DFT results

Task: estimate the DFT (r2SCAN) result for ZrSr<sub>6</sub>O<sub>8</sub> [Fm-3m, #225].
Answer: V/N 17.4 A^3/atom

Task: estimate the r2SCAN+rVV10 result for the (111) surface of MoRuGe [F-43m].
Answer: specific surface energy 2.49 J/m²

Q: What does hybrid DFT (HSE06) give for Sn<sub>2</sub>CuPt<sub>3</sub>Hf<sub>3</sub>NaSb<sub>2</sub> [R3m, #160]?
A: The calculated energy band gap is 0.68 eV.

Task: estimate the DFT (r2SCAN) result for Cs<sub>3</sub>Ga<sub>2</sub>As<sub>3</sub>O<sub>12</sub> [Cmc2<sub>1</sub>, #36].
Answer: formation enthalpy -1.80 eV atom⁻¹

Q: What does DFT (r2SCAN) give for Na<sub>2</sub>B<sub>4</sub>O<sub>7</sub> [I4<sub>1</sub>cd, #110]?
A: The net magnetic moment μ is 0.00 μB per atom.

Task: estimate the Boltzmann equation in the hybrid HSE06 result for Mg<sub>2</sub>SeS [Pna2<sub>1</sub>, #33].
Answer: wave-like tunneling fraction of κ<sub>L</sub> at 300 K from the Boltzmann transport equation with HSE06 1.40 %, ratio of largest to smallest principal lattice thermal conductivity at 300 K from the phonon Boltzmann equation at the HSE06 level 1.12, κ<sub>L</sub> along the lowest-κ<sub>L</sub> direction (HSE06, 300 K) 10.3 W m⁻¹ K⁻¹, mean ratio of phonon linewidth to phonon frequency at 300 K from the Boltzmann equation with HSE06 force constants 0.82 % and HSE06-BTE ⟨κ<sub>l</sub>⟩ at 300 K 10.74 W m⁻¹ K⁻¹

Task: estimate the DFT-PBEsol result for the (0001) facet of Ni<sub>4</sub>GeTe<sub>2</sub> [R-3m, #166] (ISPIN = 1).
Answer: electron work function 4.45 eV

Q: What does r2SCAN+rVV10 give for AgSrAs [P6<sub>3</sub>/mmc, #194]?
A: The density is 6.12 g/cm³, the E<sub>compound</sub> − E<sub>competing</sub> phases is -61 meV per atom and the E<sub>coh</sub> is 3.64 eV atom⁻¹.

Task: estimate the optB86b-vdW result for HgPt<sub>2</sub> [P-3m1, #164].
Answer: density 19.41 g/cm³, E<sub>compound</sub> − E<sub>competing</sub> phases 113 meV per atom and D(E<sub>F</sub>) 0.61 per eV per atom

Task: estimate the r2SCAN+rVV10 result for Si<sub>7</sub>Se<sub>2</sub> [I-4m2, #119].
Answer: V/N 21.9 A^3/atom

Q: What does DFT (r2SCAN) give for GeSi11C12 [P-4m2]?
A: The formation enthalpy is -0.23 eV atom⁻¹.

Q: What does r2SCAN+rVV10 give for BeNiLiSi [F-43m, #216]?
A: The formation enthalpy is -0.34 eV atom⁻¹.

Task: estimate the r2SCAN+rVV10 result for AuNa<sub>2</sub>Sb [Cmcm, #63].
Answer: density 6.04 g/cm³ and E<sub>coh</sub> 2.73 eV atom⁻¹

Task: estimate the Boltzmann equation in the hybrid HSE06 result for PaCsO<sub>3</sub> [R-3, #148] (temperature: 300).
Answer: average lattice thermal conductivity at 300 K (HSE06) 2.2 W m⁻¹ K⁻¹, κ<sub>L</sub> along the lowest-κ direction at 300 K (HSE06, BTE) 0.86 W m⁻¹ K⁻¹, ratio of largest to smallest principal lattice thermal conductivity at 300 K from the phonon Boltzmann equation at the HSE06 level 3.34, mean ratio of phonon linewidth to phonon frequency at 300 K from the Boltzmann equation with HSE06 force constants 2.60 % and wave-like tunneling fraction of κ<sub>L</sub> at 300 K from the Boltzmann transport equation with HSE06 8.65 %

Q: What does linear response in PBEsol give for Ti<sub>5</sub>ON<sub>4</sub> [R-3m, #166]?
A: The electron-phonon coupling constant is 1.08.

Q: What does r2SCAN's harmonic phonons give for zinc-blende GeSi [F-43m]?
A: The fixed-lattice zero-point renormalisation (ZPR) of the bandgap using r2SCAN phonons is -54 meV and the phonon-induced bandgap shift ΔE<sub>g</sub> at T = 300 K (r2SCAN phonons, no thermal expansion) is -105 meV.

Q: What does r2SCAN+rVV10 give for MoSeS [P-3m1]?
A: The bulk elastic modulus is 51 GPa.

Task: estimate the DFT (r2SCAN) result for GaAl2C [P-3m1].
Answer: formation enthalpy 0.07 eV atom⁻¹

Task: estimate the DFT (r2SCAN) result for NbNa<sub>4</sub>O<sub>4</sub> [I4/mmm, #139].
Answer: V/N 11.3 A^3/atom

Q: What does DFT (r2SCAN) give for WTa<sub>3</sub>Na<sub>2</sub>K<sub>2</sub>O<sub>12</sub> [R3m, #160]?
A: The formation enthalpy is -2.74 eV atom⁻¹.

Task: estimate the Boltzmann equation in r2SCAN result for Mg<sub>2</sub>Ge<sub>3</sub>O<sub>8</sub> [C2/m, #12] (temperature: 300).
Answer: r2SCAN direction-averaged lattice thermal conductivity κ<sub>L</sub> at 300 K 19.1 W m⁻¹ K⁻¹, 300 K lattice thermal conductivity (LTC) in the lowest-κ direction from r2SCAN Boltzmann transport calculations 14.23 W m⁻¹ K⁻¹, lattice thermal conductivity anisotropy ratio κ<sub>max</sub>/κ<sub>min</sub> at 300 K (BTE, r2SCAN) 1.72, ⟨Γ/ω⟩ (phonon BTE, r2SCAN, 300 K) 1.40 % and relative coherence contribution to the lattice thermal conductivity at 300 K (BTE, r2SCAN) 3.00 %

Q: What does RPBE give for Li<sub>2</sub>K<sub>4</sub>RbTe<sub>2</sub> [Pnma, #62] (compare: mixture)?
A: The RPBE equilibrium volume is 48.59 A^3/atom and the RPBE formation energy is -0.675 eV atom⁻¹.

Q: What does hybrid DFT (HSE06) give for SnGaInMgP<sub>4</sub> [I-4, #82]?
A: The calculated smallest direct gap is 1.96 eV, the calculated band gap including spin-orbit coupling is 1.94 eV, the density is 3.93 g/cm³ and the E<sub>compound</sub> − E<sub>competing</sub> phases is 12 meV per atom.

Q: What does full matrix elements in PBEsol, on HSE06's bands give for WTeSe [R3m, #160] (carriers: electrons) (remark: not converged)?
A: The electron mobility μ<sub>e</sub> (full matrix elements) is 540 cm²/Vs.

Q: What does DFT (r2SCAN) give for Li<sub>4</sub>B<sub>3</sub>C<sub>5</sub> [P6<sub>3</sub>/mmc, #194]?
A: The calculated energy band gap is 0.00 eV.

Task: estimate the DFT (r2SCAN) result for LuS<sub>2</sub> [P2<sub>1</sub>/c, #14].
Answer: bulk elastic modulus 89 GPa

Q: What does DFT (r2SCAN) give for Nb<sub>3</sub>ZrO<sub>8</sub> [P-4m2, #115]?
A: The net magnetic moment μ is 0.00 μB per atom.

Task: estimate the r2SCAN+rVV10, from the optical spectrum result for LaSr<sub>2</sub>O<sub>3</sub> [I4/mmm, #139].
Answer: free-carrier plasma energy 4.07 eV

Q: What does DFT (r2SCAN) give for Cu2SiTe2Se [Cmc21]?
A: The density is 5.61 g/cm³, the E<sub>compound</sub> − E<sub>competing</sub> phases is 65 meV per atom and the E<sub>coh</sub> is 3.41 eV atom⁻¹.

Q: What does hybrid DFT (HSE06) give for TaBiO<sub>4</sub> [C2/c, #15]?
A: The calculated smallest direct gap is 4.23 eV, the calculated band gap including spin-orbit coupling is 3.84 eV, the density is 9.03 g/cm³ and the E<sub>compound</sub> − E<sub>competing</sub> phases is 8 meV per atom.
In the lab, TaBiO4 (P-1) shows a band gap of 2.77 eV (powder, UV-visible diffuse reflectance). In the lab, TaBiO4 (phase not stated) shows a band gap of 2.7 eV and a density of 9.149 g/cm³ (from XRD lattice parameters).

Q: What does a learned potential, quasi-harmonic to first order, on a structure that the potential relaxed and DFT didn't give for Mg2Be8Se7S3 [P-4m2]?
A: The MLIP-predicted c-axis CTE at 300 K is 6.1 ppm/°C.

Q: What does DFT (r2SCAN) give for TiAl<sub>9</sub>Cu<sub>5</sub>S<sub>20</sub> [Cm, #8]?
A: The elastic shear modulus is 37 GPa and the Young's modulus (Y) is 97 GPa.